Simulation summary

We ran MACE-MPA-0 (machine-learned potential) on VTi2Si2C5 (P3m1) (on the lattice of NbTi2Si2C5) and found that its bulk modulus is 129 GPa.
We ran r2SCAN on K2FeFCl4 (P4/mmm) (remark: not the ground state; doubtful) and found that its hole mass (harmonic mean over directions) is 1.686 m_e.
When SnSi4O9 (C2) is calculated with HSE06, the calculated band gap is 4.54 eV.
We ran HSE06+D3(BJ) on C3Cl3BrN2S3 (P21/m) and found that its calculated smallest direct gap is 2.686 eV.
We ran vdW-DF3-opt2 on C3H5N3O8 (Cmc2_1) (at 8 GPa) and found that its hole mass (harmonic mean over directions) is 4.076 m_e.
We ran HISS on RbCl2 (I4/mmm) (-1.5% biaxial strain in the (110) plane) and found that its calculated smallest direct gap is 5.140 eV, its hole mass (harmonic mean over directions) is 1.702 m_e, its energy relative to the unstrained cell is 1.233 meV/atom and its mean in-plane stress, positive in tension is -0.341 GPa.
When MnAl2TiO6 (R3) (-1% biaxial strain in the (0001) plane) is calculated with SevenNet-l3i5 (machine-learned potential) (remark: not the ground state), the volume is 9.7 Å³ per atom.
We ran HISS on Fe5In (Cmmm) (remark: doubtful: the run may have ended in a false, metastable or unconverged electronic or spin state) and found that its density of states within about 0.2 eV of the Fermi level is 0.365 states/eV per atom, its spin polarisation near the Fermi level is -35.54 % and its largest spin moment on one atom is 3.237 μB.
We ran SevenNet-l3i5 (machine-learned potential) on ZnHg4Se2Te3 (I-4m2) and found that its bulk modulus is 39 GPa.
When MnAg3 (Pm-3m) (on the lattice of MnPt3) is calculated with SevenNet-l3i5 (machine-learned potential), the shear modulus (Hill average) is 43.86 GPa, the Young's modulus (Hill average) is 121.1 GPa, the elastic constant C11 is 200.8 GPa, the elastic constant C12 is 153.9 GPa, the elastic constant C44 is 66.60 GPa and the Poisson's ratio (Hill average) is 0.381.
When AuCuIn2O2Se2 (P-4m2) (on the lattice of AuCuBi2O2Se2) is calculated with revTPSS, the density of states within about 0.2 eV of the Fermi level is 0.313 states/eV per atom.
We ran HSE06 on W2RuCo2Si4 (P3m1) and found that its calculated smallest direct gap is 1.195 eV and its hole mass (harmonic mean over directions) is 0.829 m_e.
When In3Ga3P5As (P3m1) (+2% uniaxial strain along [1-100]) is calculated with r2SCAN, the energy relative to the unstrained cell is 3.129 meV/atom and the uniaxial stress, positive in tension is 2.173 GPa.
We ran rev-vdW-DF2 on NbOBr2I (C2) and found that its volume is 27.5 Å³ per atom.
When Co2Ti3O8 (C2/m) is calculated with r2SCAN, the mean distance from the Co site to its 5 nearest neighbours is 2.059 Å.
We ran HSE06 on MgGa2SSe3 (P1) and found that its calculated band gap is 3.09 eV.
We ran LAK on Ti5Pd (P4/mmm) (+1.6% uniaxial strain along [001], other dimensions held) and found that its calculated band gap is 0.00 eV.
We ran PET-OMAD-S (machine-learned potential) on Nb2Ti3Si4 (P2_1/c) and found that its volume is 14.9 Å³ per atom.
When Pt3S5Se (R3) is calculated with B3LYP, the calculated smallest direct gap is 1.883 eV.
When SnWS2Se2 (C2/m) is calculated with PBEsol+SOC, the density of states within about 0.2 eV of the Fermi level is 0.424 states/eV per atom.
When SrAu3Ni2 (P6/mmm) is calculated with r2SCAN, the calculated band gap is 0.00 eV.
When Mn2C (Pnnm) (spins parallel) is calculated with PBEsol, the lattice constant a is 4.340 Å, the lattice constant b is 4.609 Å, the lattice constant c is 2.783 Å, the density is 7.270 g/cm³ and the mean distance to the nearest neighbour is 1.910 Å.
When Hf2TiPd2Ni2Sb4 (Pm) (at 8 GPa) is calculated with SG4, the density of states within about 0.4 eV of the Fermi level is 0.400 states/eV per atom.
We ran r2SCAN on Ba2AgAu4Sb3 (P-4m2) and found that its volume is 26.0 Å³ per atom.
When LiNi2As2 (I4/mmm) is calculated with AM05, the density of states within about 0.2 eV of the Fermi level is 0.554 states/eV per atom.
We ran r2SCAN+D3(BJ) on paraelectric thiourea (CH4N2S) (-1.2% uniaxial strain along [001]) and found that its volume is 10.4 Å³ per atom. As measured, unstrained CH4N2S (Pnma) has a volume of 11.27 Å³/atom (diffraction).
We ran EAM (force field) on Ni2AgCu2Al5 (C2/m) (remark: doubtful: it relaxed to a cell whose proportions differ from the given one's by over 8%; without LO-TO splitting) and found that its highest zone-center phonon is 329 cm⁻¹.
We ran HSE06 on ordered AgGe0.5Si0.5Te2 (Fmm2) (+2% uniaxial strain along [001]) and found that its calculated smallest direct gap is 0.685 eV.
We ran AM05 on Ga2BiO5 (C2/c) and found that its density of states within about 0.4 eV of the Fermi level is 0.283 states/eV per atom.
We ran PET-OMAD-S (machine-learned potential) on Ag3AuC4N4S4 (P1) and found that its volume is 18.0 Å³ per atom.
We ran r2SCAN on Sr2PdAl (R3m) and found that its formation energy is -0.50 eV per atom.
When Na2Cu2CaBi2 (R-3m) is calculated with HSE06, the formation energy is -0.41 eV per atom.